Computed values

ordered InSe<sub>0.25</sub>S<sub>0.75</sub> (P-3m1), P-3m1 ordering, 0% unlike pairs / optB88-vdW (remark: doubtful: it includes the strain energy of another functional's geometry) / total energy with respect to the P3m1-ordered phase -0.237 meV atom⁻¹
GaIn<sub>2</sub>Sb<sub>3</sub> (P3m1), (10-10)-plane biaxial strain: +1.5% / WC / DOS within ~0.2 eV of E<sub>F</sub> 0.036 states/eV per atom
Heusler MnCo<sub>2</sub>Si (Fm-3m) / MACE-MPA-0 (machine-learned potential) / bulk modulus B 194 GPa
BiSbS3, sheet, +1.6% biaxial strain in its plane / DFT-PBE (remark: doubtful) / conduction band minimum below the vacuum level 5.5 eV
HfS2, sheet, +2% uniaxial strain along a shortest lattice vector, other dimensions held / HSEsol / ionization potential 7.1 eV
MnFePtNi (Pmmm), +3% uniaxial strain along [100] / DFT (LDA) / DOS within ~0.2 eV of E<sub>F</sub> 1.345 states/eV per atom / spin polarisation of the electronic states near the Fermi level 2.00 % / highest spin magnetic moment among all atomic sites 2.872 μB
orthorhombic PbF<sub>2</sub>, (010)-plane biaxial strain: +0.5% / HSE06@PBE / computed minimum direct band gap 5.784 eV; vs expt.: unstrained PbF2 (cubic, Fm-3m): band gap = 5.0 eV
ordered GaP<sub>0.5</sub>As<sub>0.5</sub> (Cm), (100)-plane biaxial strain: -1% / DFT-PBEsol / harmonic mean of the directional hole effective masses 0.161 m_e / strain energy 2.448 meV atom⁻¹ / average of the two in-plane principal stresses (tension taken as positive) -1.719 GPa
Al2PSb (P-4m2) / DFT-PBEsol / average volume per atom 24 Å3/atom
Ga<sub>2</sub>Au (Fm-3m) / rev-vdW-DF2 / computed band-gap energy 0.0 eV; vs expt.: band gap = 0 eV (CaF2 type, a metal, no gap)
Ni<sub>2</sub>FeO<sub>4</sub> (Fd-3m) / WC (remark: doubtful) / DOS within ~0.4 eV of E<sub>F</sub> 0.762 states/eV per atom
β-cristobalite SiO<sub>2</sub> (Fd-3m), +2.4% strain applied along the [111] axis / HSE06@PBE / computed minimum direct band gap 7.032 eV; vs expt.: unstrained SiO2 (P42/mnm): optical gap = 8.75 eV (single crystal, 290 K, optical absorption threshold)